DFT results

- Cs$_{2}$Cd$_{2}$Br$_{3}$Cl$_{3}$ (R$\bar{3}$m, rhombohedral), SL with (m, n) = (1, 1): r2SCAN meta-GGA cell volume per atom 32 Å³/atom
- NiPd (P4/nmm, tetragonal), SL with (m, n) = (2, 2): revPBE (remark: doubtful: it includes the strain energy of another functional's geometry) E$_{f}$ 0.0 eV atom⁻¹
- MnNiAs (Pmm2): DFT (PBE) electronic density of states near the Fermi level (within about 0.4 eV) 0.652 states/eV per atom, spin polarisation of the electronic states near the Fermi level -31.09 %, largest local magnetic moment (spin contribution) 2.838 μB
- TiNbRu$_{4}$Al$_{2}$ (P4/mmm, tetragonal), SL with (m, n) = (2, 2): PW91 (remark: doubtful: the k-mesh, or the interpolation on it, may be too coarse) electronic density of states near the Fermi level (within about 0.4 eV) 0.452 states/eV per atom
- LiLaCdSbAs (Pmmm, orthorhombic), SL with (m, n) = (2, 2): r2SCAN meta-GGA cell volume per atom 24 Å³/atom
- InGa2AlP4 (Pm): PET-OMAD-S (machine-learned potential) cell volume per atom 21 Å³/atom
- AlInB2N4 (P3m1), 3 + 3 superlattice: DFT (PBEsol) ρ 4.938 g/cm3, average nearest-neighbor distance 1.672 Å, lattice parameter a 2.934 Å, c-axis lattice parameter 29.69 Å, average nearest-neighbor distance around Al (CN = 4) 1.847 Å, average nearest-neighbor distance around In (CN = 4) 2.067 Å
- TiNbCu$_{2}$Al$_{4}$ (P$\bar{4}$m2, tetragonal): DFT (PBE) E$_{f}$ -0.2 eV atom⁻¹
- LaScNb$_{2}$O$_{8}$ (I$\bar{4}$, tetragonal): DFT (PBEsol) (remark: doubtful) electron band mass 4.33 m_e
- Cs$_{2}$AgAuO$_{2}$ (Amm2, orthorhombic), SL with (m, n) = (2, 2): r2SCAN meta-GGA cell volume per atom 30 Å³/atom
- HfTiZr$_{2}$N$_{4}$ (Cm, monoclinic), SL with (m, n) = (1, 1): PET-OMat-S (machine-learned potential) E$_{f}$ -1.8 eV atom⁻¹
- LuTlPI, sheet, 2L, parallel, top-layer Tl over bottom-layer I: vdW-DF-cx (remark: doubtful) CBM depth below vacuum 4.0 eV
- Pb$_{4}$GeCSn$_{2}$ (P$\bar{4}$m2, tetragonal), SL with (m, n) = (3, 3): DFT-LDA cell volume per atom 29 Å³/atom
- ordered Cs$_{0.5}$Rb$_{0.5}$Br (P4/mmm, tetragonal), SL with (m, n) = (4, 4): r2SCAN meta-GGA cell volume per atom 38 Å³/atom
- molybdenum disulphide, sheet, bilayer, parallel stacking, S above a hollow site: DFT-LDA (remark: doubtful) CBM depth below vacuum 4.2 eV
- ordered In$_{0.5}$Ga$_{0.5}$Te, sheet, bilayer, 180° twist, Te on top of Te: PBEsol+D4 (remark: doubtful) CBM depth below vacuum 3.9 eV
- Ti2TaNbMo4 (P2/m), 1 + 1 superlattice: DFT (PBE) electronic density of states near the Fermi level (within about 0.4 eV) 1.046 states/eV per atom
- Tc (Fm-3m): PET-OMat-S (machine-learned potential) cell volume per atom 14 Å³/atom; vs observed: Tc (P63/mmc): volume = 14.30 Å³/atom (diffraction)
- Mg$_{4}$ZnCdAs$_{4}$ (P$\bar{4}$m2, tetragonal), SL with (m, n) = (1, 1): PET-OMat-S (machine-learned potential) E$_{f}$ -0.4 eV atom⁻¹
- YLuO3 (P-3m1), 4 + 4 superlattice: mBJ harmonic mean of the directional hole effective masses 1.450 m_e
- TaNb$_{3}$Bi$_{2}$P$_{2}$ (Pmm2, orthorhombic): DFT (PBE) (remark: doubtful: it includes the strain energy of another functional's geometry) E$_{f}$ -0.1 eV atom⁻¹
- cubic Laves phase SrPd$_{2}$ (Fd$\bar{3}$m, cubic): PET-OMat-S (machine-learned potential) cell volume per atom 21 Å³/atom; vs observed: volume = 19.77 Å³/atom (diffraction)
- AlInGa2N2As2 (Pmm2), 1 + 1 superlattice: DFT (PBEsol) electronic density of states near the Fermi level (within about 0.4 eV) 0.142 states/eV per atom
- WO2, sheet: r2SCAN meta-GGA CBM depth below vacuum 5.1 eV
- niobium diselenide, sheet, bilayer, 180° twist, Se on top of Se: SCAN electronic density of states near the Fermi level (within about 0.2 eV) 0.857 states/eV per atom
- FePdNi$_{2}$ (Pmm2, orthorhombic): LAK (remark: doubtful: it includes the strain energy of another functional's geometry) E$_{f}$ 0.0 eV atom⁻¹
- HfZrV4 (F-43m), 1 + 1 superlattice: r2SCAN meta-GGA electronic density of states near the Fermi level (within about 0.4 eV) 2.000 states/eV per atom
- CsAuO (Cmcm, orthorhombic): r²SCAN+D3(BJ) electron band mass 0.92 m_e
- FeNiB$_{2}$ (Amm2, orthorhombic): DFT-LDA net magnetization 0.1 μ_B/atom
- cubic perovskite cesium cadmium fluoride (Pm$\bar{3}$m, cubic): PW91 (remark: doubtful: it includes the strain energy of another functional's geometry) E$_{f}$ -2.5 eV atom⁻¹
- ZnCdC2O6 (R32), 2 + 2 superlattice: DFT (PBEsol) (remark: doubtful) harmonic mean of the directional hole effective masses 2.054 m_e
- rhodium metal (Fm$\bar{3}$m, cubic): DFT (PBEsol) cell volume per atom 13 Å³/atom; vs observed: volume = 13.75 Å³/atom (diffraction)